D019 Ti3In was studied in LAK, where its atomic volume equals 18.8 A^3/atom.

MoP2 in Pa-3 was studied in r2SCAN, where its average DOS within approximately ±0.4 eV of the Fermi level equals 0.667 states/eV per atom, its spin polarisation near the Fermi level equals 49.76 %, its maximum spin magnetic moment on a single atom equals 1.980 μ_B and its energy relative to the Cmc21 phase equals 653.1 meV atom⁻¹.

Within HSE06, Ba3Y4O9 in R3 (-2% biaxial strain in the (10-10) plane) is found to have a calculated bandgap energy of 5.00 eV. In the lab, unstrained Ba3Y4O9 (R3) shows a band gap of 5.59 eV (powder, diffuse reflectance).

cubic cesium potassium vanadium bromide Cs2KVBr6 in Fm-3m (lattice fixed to that of Cs2KVCl6) was studied in r2SCAN, where its spin polarisation near the Fermi level equals 100 % and its maximum spin magnetic moment on a single atom equals 1.919 μ_B.

monoclinic AgBi2S3Cl in P21/m ((001) biaxial strain, ε = +2%) was studied in rSCAN (remark: doubtful), where its direction-averaged hole mass mh (harmonic mean) equals 0.572 m_0.

tetragonal intermetallic Ti8NiCd3 in P4/mmm was studied in r²SCAN+rVV10, where its atomic volume equals 17.1 A^3/atom.

Within LDA, Mg2SnSiAs4 in I-4 (+1% biaxial strain in the (100) plane) is found to have an atomic volume of 24.9 A^3/atom.

Within rev-vdW-DF2, NiNO2F6 in Cmmm is found to have a magnetization M of 0.10 μB per atom.

Within LDA, monoclinic C6H4BCl3N2Se in C2/m (at a pressure of 4.5 GPa) is found to have a direction-averaged hole mass mh (harmonic mean) of 1.462 m_0.

hexagonal lanthanum copper tin sulfide La3CuSnS7 in P63 was studied in sX-LDA, where its calculated bandgap energy equals 2.67 eV.

Within SevenNet-l3i5 (machine-learned potential), orthorhombic tantalum vanadium iridium antimonide Ta5VIrSb in Pmm2 is found to have a bulk modulus K of 192 GPa.

ScNi2TaO6 in R3 was studied in PBEsol, where its ΔEf equals -2.18 eV per atom.

PdCu4Ga in F-43m was studied in rVV10, where its average DOS within approximately ±0.2 eV of the Fermi level equals 0.336 states/eV per atom.

Al5As4Sb in I-4 was studied in HSE06, where its ΔEf equals -0.55 eV per atom.

Cd2WVN4 in P-6m2 was studied in PBEsol, where its calculated bandgap energy equals 0.00 eV.

Within HSE06, monoclinic indium gallium nitride In5Ga3N8 in C2/m is found to have a ΔEf of 0.21 eV per atom.